First-principles data

With rev-vdW-DF2, we obtain for C (space group R-3m) (+0.8% biaxial strain in the (0001) plane) a cell parameter a of 2.485 angstrom, a cell length c of 20.59 angstrom, a volumetric mass density of 2.174 g/cm³, a mean nearest-neighbour distance of 1.435 angstrom, a shortest bond length from C to its first coordination sphere of 1.435 angstrom and a d_max from C to its first coordination shell of 1.435 angstrom. In experiments on unstrained C (phase not stated), the density is 2.26 g/cm³ (293 K). Calculations on ordered Ge₀.₁₂₅Si₀.₈₇₅ (space group C2/m) (-1.5% biaxial strain in the (010) plane) with r2SCAN yield a cell parameter a of 24.94 angstrom, a b lattice parameter of 3.895 angstrom, a cell length c of 6.594 angstrom, a volumetric mass density of 2.803 g/cm³, a mean nearest-neighbour distance of 2.333 angstrom and a shortest bond length from Ge to its first coordination sphere of 2.368 angstrom. With PBEsol, we obtain for InScO₃ (space group R3c) a cell parameter a of 5.410 angstrom, a cell length c of 14.43 angstrom, a volumetric mass density of 5.657 g/cm³ and a mean nearest-neighbour distance of 2.074 angstrom. With PBE+D3(BJ), we obtain for Hf2TiS3Se3 (space group P3m1) (-1.2% biaxial strain in the (0001) plane) a cell parameter a of 3.548 angstrom, a cell length c of 17.61 angstrom, a volumetric mass density of 6.383 g/cm³, a mean nearest-neighbour distance of 2.531 angstrom, a shortest bond length from Ti to its first coordination sphere of 2.425 angstrom and a d_max from Ti to its first coordination shell of 2.586 angstrom. With PBEsol, we obtain for Ti2TaHfSi4 (space group Pmmm) (+1% biaxial strain in the (001) plane) a cell parameter a of 3.673 angstrom, a b lattice parameter of 4.461 angstrom, a cell length c of 7.496 angstrom, a volumetric mass density of 7.674 g/cm³, a mean nearest-neighbour distance of 2.611 angstrom and a shortest bond length from Hf to its first coordination sphere of 2.650 angstrom. Calculations on ordered Si₀.₅Ge₀.₅ (space group Pmma) (at 6 GPa) with PBEsol yield a cell parameter a of 3.835 angstrom, a b lattice parameter of 3.842 angstrom, a cell length c of 5.421 angstrom, a volumetric mass density of 4.187 g/cm³ and a mean nearest-neighbour distance of 2.333 angstrom. With PBE, we obtain for Nb₆Zr₂C₃N₅ (space group P3m1) a cell parameter a of 3.072 angstrom, a cell length c of 22.94 angstrom, a volumetric mass density of 7.492 g/cm³, a mean nearest-neighbour distance of 2.266 angstrom, a shortest bond length from Nb to its first coordination sphere of 2.238 angstrom and a d_max from Nb to its first coordination shell of 2.299 angstrom. With rev-vdW-DF2, we obtain for alpha-lead monoxide a cell parameter a of 4.033 angstrom, a cell length c of 5.039 angstrom, a volumetric mass density of 9.046 g/cm³, a mean nearest-neighbour distance of 2.341 angstrom, a shortest bond length from O to its first coordination sphere of 2.341 angstrom and a d_max from O to its first coordination shell of 2.341 angstrom. Experimentally, it has a = 3.947 Å (litharge (red, α, B10 type)) and a density of 9.27 g/cm³ (red, tetragonal, high purity, occluded air removed in vacuo). Calculations on AlScLu₂O₆ (space group I4/m) (at 9 GPa) with r2SCAN yield a cell parameter a of 5.275 angstrom, a cell length c of 7.547 angstrom, a volumetric mass density of 8.190 g/cm³, a mean nearest-neighbour distance of 1.943 angstrom, a shortest bond length from O to its first coordination sphere of 1.801 angstrom and a d_max from O to its first coordination shell of 2.287 angstrom. Calculations on Bi₆PbTe₁₀ (space group R3̄m) with PBE+D3(BJ) yield a cell parameter a of 4.403 angstrom, a cell length c of 101.7 angstrom, a volumetric mass density of 7.983 g/cm³, a mean nearest-neighbour distance of 3.113 angstrom, a shortest bond length from Te to its first coordination sphere of 3.065 angstrom and a d_max from Te to its first coordination shell of 3.243 angstrom. In experiments on it, a = 4.403, c = 102.54 Å (diffraction). Calculations on Si₂GeO₆ (space group C2) (+1.6% biaxial strain in the (010) plane) with PBE yield a cell parameter a of 8.947 angstrom, a b lattice parameter of 4.978 angstrom, a cell length c of 5.662 angstrom, a volumetric mass density of 2.961 g/cm³, a mean nearest-neighbour distance of 1.646 angstrom and a shortest bond length from O to its first coordination sphere of 1.628 angstrom. Calculations on GaAl (space group Cm) with PBEsol yield a cell parameter a of 9.770 angstrom, a b lattice parameter of 2.924 angstrom, a cell length c of 7.807 angstrom, a volumetric mass density of 4.738 g/cm³, a mean nearest-neighbour distance of 2.835 angstrom and a ∠(a, c) of the conventional cell of 114.3 °. With PBE+U, we obtain for ScCrWO6 (space group P321) a cell parameter a of 8.788 angstrom and a cell length c of 4.638 angstrom. With PBEsol, we obtain for ordered Sn₀.₁Si₀.₄Ge₀.₅ (space group R3m) (-2.25% biaxial strain in the (0001) plane) a cell parameter a of 3.901 angstrom, a cell length c of 49.66 angstrom, a volumetric mass density of 4.524 g/cm³, a mean nearest-neighbour distance of 2.400 angstrom, a shortest bond length from Sn to its first coordination sphere of 2.530 angstrom and a d_max from Sn to its first coordination shell of 2.628 angstrom. Calculations on SnZrSr₂O₆ (space group P4/m) with PBEsol yield a cell parameter a of 5.699 angstrom, a cell length c of 4.147 angstrom, a volumetric mass density of 5.931 g/cm³, a mean nearest-neighbour distance of 2.169 angstrom, a shortest bond length from Sn to its first coordination sphere of 2.047 angstrom and a d_max from Sn to its first coordination shell of 2.073 angstrom. Calculations on Sn₆Cu₅Au (space group C2/m) (+1.5% biaxial strain in the (010) plane) with PBE yield a cell parameter a of 12.85 angstrom, a b lattice parameter of 4.148 angstrom, a cell length c of 9.173 angstrom, a volumetric mass density of 8.336 g/cm³, a mean nearest-neighbour distance of 2.658 angstrom and a shortest bond length from Cu to its first coordination sphere of 2.568 angstrom. Calculations on rhombohedral perovskite lanthanum aluminum oxide (+1% biaxial strain in the (11-20) plane) with LDA yield a cell parameter a of 5.339 angstrom, a cell length c of 13.08 angstrom, a volumetric mass density of 6.661 g/cm³, a mean nearest-neighbour distance of 2.009 angstrom, a shortest bond length from Al to its first coordination sphere of 1.887 angstrom and a d_max from Al to its first coordination shell of 1.894 angstrom. When unstrained LaAlO3 (pseudocubic, R-3c) is measured, a = 3.792 Å (298 K, pseudocubic cell). When unstrained LaAlO3 (rhombohedral perovskite, R-3c) is measured, the density is 6.51 g/cm³. Calculations on ordered Sn₀.₇₅Ge₀.₂₅O₂ (space group C2/m) (+3% biaxial strain in the (001) plane) with PBEsol yield a cell parameter a of 9.591 angstrom, a b lattice parameter of 6.466 angstrom, a cell length c of 4.538 angstrom, a volumetric mass density of 6.571 g/cm³, a mean nearest-neighbour distance of 1.985 angstrom and a shortest bond length from Sn to its first coordination sphere of 2.027 angstrom. Calculations on ScTiO₃ (space group P3m1) (at 5 GPa) with PBE yield a cell parameter a of 3.322 angstrom, a cell length c of 5.469 angstrom, a volumetric mass density of 4.474 g/cm³, a mean nearest-neighbour distance of 2.066 angstrom and an average distance from the Sc site to its 7 nearest neighbors of 2.198 angstrom. Calculations on TaScS₂ (space group P3̄m1) (+4.5% biaxial strain in the (11-20) plane) with PBE yield a cell parameter a of 3.400 angstrom, a cell length c of 7.168 angstrom, a volumetric mass density of 6.986 g/cm³, a mean nearest-neighbour distance of 2.604 angstrom, a shortest bond length from Ta to its first coordination sphere of 2.582 angstrom and a d_max from Ta to its first coordination shell of 2.602 angstrom. With PBEsol, we obtain for Mn2PAs (space group Pmn21) (-1.5% biaxial strain in the (001) plane) a cell parameter a of 3.182 angstrom, a b lattice parameter of 5.220 angstrom, a cell length c of 5.943 angstrom, a volumetric mass density of 7.258 g/cm³, a mean nearest-neighbour distance of 2.275 angstrom and a shortest bond length from As to its first coordination sphere of 2.324 angstrom. With PBEsol, we obtain for Ru₃LaSi₂ (space group P6/mmm) (+4.5% biaxial strain in the (0001) plane) a cell parameter a of 5.862 angstrom and a volumetric mass density of 8.379 g/cm³. Experimentally, unstrained Ru3LaSi2 (P6/mmm) has a = 5.676, c = 3.558 Å (powder XRD at room temperature). Calculations on Fe7Zn5C3 (space group Pmma) with PBE yield a cell parameter a of 10.06 angstrom, a b lattice parameter of 2.618 angstrom and a cell length c of 12.23 angstrom. With PBE+U, we obtain for LiLa4VO8 (space group Cmmm) a cell parameter a of 5.461 angstrom, a b lattice parameter of 12.69 angstrom and a cell length c of 5.475 angstrom. Calculations on Co₂Sr₂O₅ (space group Cc) with PBE+U yield a cell parameter a of 16.79 angstrom, a b lattice parameter of 5.648 angstrom, a cell length c of 5.500 angstrom and a ∠(a, c) of the conventional cell of 108.9 °. With PBE, we obtain for Sn₃MoS₈ (space group R3̄m) (-1% biaxial strain in the (0001) plane) a cell parameter a of 7.425 angstrom, a cell length c of 17.84 angstrom, a volumetric mass density of 4.144 g/cm³, a mean nearest-neighbour distance of 2.508 angstrom, a shortest bond length from Sn to its first coordination sphere of 2.612 angstrom and a d_max from Sn to its first coordination shell of 2.617 angstrom. With PBEsol, we obtain for SnGe₂O₆ (space group C222) a cell parameter a of 5.493 angstrom, a b lattice parameter of 9.794 angstrom, a cell length c of 6.126 angstrom, a volumetric mass density of 3.628 g/cm³ and a mean nearest-neighbour distance of 1.759 angstrom. With PBE+D3(BJ), we obtain for SnTiS₄ (space group P3̄m1) a cell parameter a of 3.530 angstrom, a cell length c of 11.36 angstrom, a volumetric mass density of 3.992 g/cm³ and a mean nearest-neighbour distance of 2.497 angstrom. With r2SCAN, we obtain for TiSnO4 (space group Pnc2) a cell parameter a of 5.062 angstrom, a b lattice parameter of 4.657 angstrom, a cell length c of 5.676 angstrom, a volumetric mass density of 5.723 g/cm³ and a mean nearest-neighbour distance of 1.919 angstrom. Calculations on AgCoZr₂ (space group Amm2) with PBE yield a cell parameter a of 4.241 angstrom, a b lattice parameter of 3.326 angstrom, a cell length c of 10.55 angstrom, a volumetric mass density of 7.795 g/cm³, a mean nearest-neighbour distance of 2.652 angstrom and a shortest bond length from Ag to its first coordination sphere of 2.803 angstrom. Calculations on Hf₄Sr₂PbBaO₁₂ (space group I4/mmm) (+0.5% biaxial strain in the (001) plane) with r2SCAN yield a cell parameter a of 5.860 angstrom, a cell length c of 16.46 angstrom, a volumetric mass density of 8.380 g/cm³, a mean nearest-neighbour distance of 2.227 angstrom, a shortest bond length from O to its first coordination sphere of 2.040 angstrom and a d_max from O to its first coordination shell of 2.074 angstrom. Calculations on PtMoCSn (space group P3m1) (at 12 GPa) with PBE yield a cell parameter a of 3.076 angstrom, a cell length c of 15.37 angstrom, a volumetric mass density of 11.12 g/cm³, a mean nearest-neighbour distance of 2.215 angstrom and an average distance from the Mo site to the atoms in its nearest-neighbour shell of 1.987 angstrom.